DFT results

PBE+D3(BJ) predicts that S3SeSn2 [#8] (under biaxial strain of +0.75% in the (100) plane) (remark: doubtful) has a static ε_r of 17.3.
SevenNet-l3i5+D3(BJ) (machine-learned potential) gives AlN6Sc5 [#10] a bulk modulus K of 216 GPa.
PBEsol predicts that CGe4Si3Zr2 [#160] has an enthalpy of formation of 0.15 eV atom⁻¹.
PET-OMat-S (machine-learned potential) gives CNZr2 [#59] an enthalpy of formation of -1.42 eV atom⁻¹.
r2SCAN predicts that O4TaV [#36] has a total magnetic moment per atom of 0.00 μB/atom.
MACE-MPA-0 (machine-learned potential) gives GaInO6Sc2 [#187] a volume of 12.4 Å3/atom.
PET-OMat-S (machine-learned potential) gives NiW [#123] (under biaxial strain of -3.6% in the (001) plane) (remark: without LO-TO splitting) a highest Γ-point phonon frequency of 231 cm-1.
PET-OMat-S (machine-learned potential) gives AlGa4P5 [#44] (under biaxial strain of -1% in the (010) plane) a strain-induced change in total energy of 2.281 meV per atom and a mean in-plane stress σ_∥ (positive = tensile) of -1.744 GPa.
PBE+D3(BJ) gives GaInSSe [#6] (+0.75% strain applied along the [100] axis) a cell length a of 6.659 angstrom, a lattice parameter b of 3.812 angstrom, a c-axis lattice parameter of 16.01 angstrom, a crystallographic density D_x of 4.829 g/cm³, a mean nearest-neighbour (NN) spacing of 2.488 angstrom and a shortest Se–neighbor distance in the first coordination shell of 2.490 angstrom.
PBEsol gives HgTe2Zn [#156] an enthalpy of formation of -0.24 eV atom⁻¹.
PBE+U gives LiSnV2F9 [C2/c] a total magnetic moment per atom of 0.31 μB/atom.
PBEsol gives TaNbP2 [Imm2] an enthalpy of formation of -1.06 eV atom⁻¹.
r2SCAN predicts that C3Mo2SiZr2 [#186] (-0.75% strain applied along the [1-100] axis) has a cell length a of 3.189 angstrom, a c-axis lattice parameter of 23.20 angstrom, a crystallographic density D_x of 7.091 g/cm³, a mean nearest-neighbour (NN) spacing of 2.254 angstrom, a shortest Mo–neighbor distance in the first coordination shell of 2.151 angstrom and a distance from Mo to its farthest first-shell neighbor of 2.232 angstrom.
MACE-MPA-0 (machine-learned potential) predicts that CoNi [P4/mmm] (+1.5% biaxial strain in the (001) plane, other dimensions held) has a strain-induced change in total energy of 6.493 meV per atom and a mean in-plane stress σ_∥ (positive = tensile) of 6.045 GPa.
PBE predicts that Ti6AlSiC4 [P-6m2] (-2% uniaxial strain along [11-20]) has a calculated band-gap energy of 0.00 eV.
PBEsol predicts that CuCoPtNi [Pmmm] (+1.5% biaxial strain in the (100) plane) (remark: doubtful: it includes the strain energy of another functional's geometry) has a strain-induced change in total energy of -3.158 meV per atom.
LDA gives rock-salt LaTe a density of states within about 0.2 eV of the Fermi energy of 0.744 states/eV per atom and an average Fermi velocity of 5.984 10⁵ m/s.
SevenNet-l3i5 (machine-learned potential) gives C5Hf4Ti [#166] a volume of 12.1 Å3/atom.
PBE predicts that H6LiPbTi [#129] has a total magnetic moment per atom of 0.10 μB/atom.
PBEsol predicts that CaFe2PAs [P3m1] (at 4 GPa) has a calculated band-gap energy of 0.00 eV.
PBE predicts that Y2O2Se [P-3m1] has a volume of 17.6 Å3/atom.
PBE predicts that La2O9Ti3Y [#164] (at p = 4 GPa) has a volume of 11.9 Å3/atom.
SevenNet-0+D3(BJ) (machine-learned potential) predicts that S4SnTi [#156] has a single-crystal elastic constant C44 of 5.70 GPa and a ν_VRH of 0.304.
PBE predicts that La5Pb3 [P63/mcm] has a density of states within about 0.4 eV of the Fermi energy of 1.090 states/eV per atom.
PBEsol predicts that Mo3Cr3Si2 [R32] (-3% uniaxial strain along [0001]) has a volume of 12.7 Å3/atom.
PBEsol predicts that CoFeMnNi5 [#25] has an enthalpy of formation of -0.06 eV atom⁻¹.
MACE-MPA-0 (machine-learned potential) predicts that AlGaNSb [#156] has a volume of 18.2 Å3/atom.
PBEsol predicts that a sheet of GeSe2 has a mean nearest-neighbour (NN) spacing of 2.554 angstrom, a thickness d from the bottommost to the topmost atom of 3.027 angstrom, a cell length a of 3.562 angstrom and an average distance from the Ge site to its 6 nearest neighbors of 2.554 angstrom.
MACE-MPA-0+D3(BJ) (machine-learned potential) predicts that Sb2S3 [Pnma] has a volume of 24.0 Å3/atom. Measurements on it find a volume of 24.37 Å³/atom (diffraction).
PBEsol gives AlCu2InO4 [#164] (remark: doubtful) an orientationally averaged electronic relative permittivity ε_r,∞ of 5.554.
HSE06 gives Te2Zr [#64] a calculated band-gap energy of 0.00 eV.
PET-MAD-S 1.6 (machine-learned potential) gives AsGa4InSb4 [#160] an enthalpy of formation of -0.24 eV atom⁻¹.